Benchmark for C3H7NO5 (P21/c)

Volume
- calculated, r²SCAN+rVV10: 8.12 Å³/atom
- experiment: 8.75 Å³/atom (295 K, diffraction)